{"formula": "In3PSbAs", "sg": "Pmm2", "xc": "AM05", "remark": "doubtful: it includes the strain energy of another functional's geometry", "energy of mixing ΔE_mix (reference states: In3PAs2 and In3PSb2, both in space group Pmm2) [meV per atom]": 2.820}
{"formula": "bcc molybdenum (110)", "case": "film thickness 6.6 Å", "xc": "DFT-LDA", "remark": "doubtful: it includes the strain energy of another functional's geometry", "surface energy γ [J/m²]": 3.3, "lab value": "Mo (Im-3m): mean surface energy = 1.96 J/m² (solid-vapor, at the melting point)"}
{"formula": "L12 Pt3Ni", "sg": "Pm-3m", "case": "neutral Ni-on-Pt antisite, 32-atom cell, Pt-rich", "xc": "SevenNet-l3i5 (machine-learned potential)", "defect formation energy [eV]": 0.4}
{"formula": "CsCNO (001)", "sg": "Pnma", "case": "film thickness 11.2 Å", "xc": "HSE06@PBE", "calculated smallest direct gap [eV]": 5.697}
{"formula": "Zn3NiTiSiO8", "sg": "R3m", "xc": "GGA-PBEsol", "B_0 [GPa]": 192}
{"formula": "ZnMn2Se4", "sg": "I41/amd", "case": "neutral Zn monovacancy, 28-atom host supercell, chemical potentials taken from the elemental phases", "xc": "MACE-MPA-0 (machine-learned potential)", "defect formation energy [eV]": 0.9}
{"formula": "MgSn2O3 (010)", "sg": "P21/m", "case": "film thickness 4.0 Å", "xc": "GGA-PBE", "ionisation energy [eV]": 4.9}
{"formula": "antimony(III) telluride", "sg": "R-3m", "case": "two-dimensional crystal, 2 layers thick", "xc": "HSE06+D3(BJ)", "electron affinity [eV]": 4.2}
{"formula": "Li4ClF3", "sg": "Pm-3m", "xc": "r²SCAN", "average ε_∞": 2.232, "mean long-wavelength refractive index": 1.494, "birefringence n_∥ − n_⊥ relative to the optic axis": 0.000}
{"formula": "D022 tantalum trialuminide", "sg": "I4/mmm", "xc": "PET-OMat-S (machine-learned potential)", "volume per atom [Å³/atom]": 16, "lab value": "volume = 15.75 Å³/atom (293 K, diffraction)"}
{"formula": "Sn2ZnO3", "sg": "P21/m", "case": "two-dimensional crystal, number of layers: 1", "xc": "PBE+D3(BJ)", "calculated smallest direct gap [eV]": 2.339}
{"formula": "BAlIn2Sb2As2", "sg": "Amm2", "xc": "r²SCAN", "volume per atom [Å³/atom]": 26}